First-principles data

formula; space group; system; method; volume [A^3/atom]; experimental value
monoclinic rubidium bismuth oxide (RbBiO2); #15; -; r2SCAN meta-GGA; 21; -
cubic intermetallic Ti2MnRh; #225; -; r2SCAN meta-GGA; 14; -
tetragonal Nb5Ge3; -; -; r2SCAN meta-GGA; 17; -
hexagonal gold scandium oxide (AuScO2); #194; -; r2SCAN meta-GGA; 14; -
Hg2Ge2AsP3; C2; -; r2SCAN meta-GGA; 23; -
rhombohedral intermetallic UMg3Ni8; #160; -; r2SCAN meta-GGA; 13; -
trigonal intermetallic MnCo2Ga3; #164; -; r2SCAN meta-GGA; 12; -
T2-MgAl2C2; -; -; r²SCAN+rVV10; 11; volume 11.49 Å³/atom (298 K, diffraction)
tetragonal tantalum molybdenum nitride (TaMoN); #129; -; r2SCAN meta-GGA; 12; volume 12.34 Å³/atom (diffraction)
orthorhombic Cu2NiTeO6; #73; -; r²SCAN+U; 11; -
Cd4Se3S; Pmn21; -; r²SCAN+rVV10; 28; -
Sr2VO(PO4)2; Cc; -; r²SCAN+U; 12; -
NdTe2; P4/nmm; -; r²SCAN+rVV10; 31; volume 29.30 Å³/atom (diffraction)
rhombohedral calcium vanadium oxide (Ca3VO6); #148; -; r2SCAN meta-GGA; 13; -
Fe5Ni3; P4/mmm; -; r2SCAN meta-GGA; 11; -
monoclinic BaCuB2O5; #5; -; r²SCAN+U; 13; volume 13.04 Å³/atom (diffraction)
NaMgVO4; Cmcm; -; r2SCAN meta-GGA; 12; -
BaTe3; P-421m; -; r²SCAN+rVV10; 35; -
cubic titanium tin carbide (Ti3SnC); #221; -; r2SCAN meta-GGA; 15; -
tetragonal LaBi2O4Cl; #123; -; r2SCAN meta-GGA; 18; -
thortveitite-type cadmium pyroarsenate; #12; -; r2SCAN meta-GGA; 14; volume 13.55 Å³/atom (293 K, diffraction)
tetragonal Ag2MgSiTe4; #82; -; r²SCAN+rVV10; 31; -
chalcopyrite cadmium tin arsenide; -; -; r²SCAN+rVV10; 28; -
tetragonal tantalum cobalt boride (Ta2CoB2); #127; nonmagnetic calculation; r2SCAN meta-GGA; 11; -
tetragonal tantalum chromium boride (Ta2CrB2); #127; -; DFT (PBEsol); 11; -
β-chromium arsenate; -; -; r²SCAN+U; 11; -
Au2ZnGa2; P63/mmc; -; r2SCAN meta-GGA; 19; -
AgIn2AsTe2; I-4m2; -; r²SCAN+rVV10; 32; -
NbV2O7; Pa-3; -; r²SCAN+U; 17; -
hexagonal CsMgCl3 (cesium magnesium chloride); #194; -; r²SCAN+rVV10; 27; -
orthorhombic calcium vanadium oxide (CaV2O5); #59; -; r²SCANh; 12; -
rhombohedral bismuth scandium oxide (Bi3ScO6); #148; -; r2SCAN meta-GGA; 15; -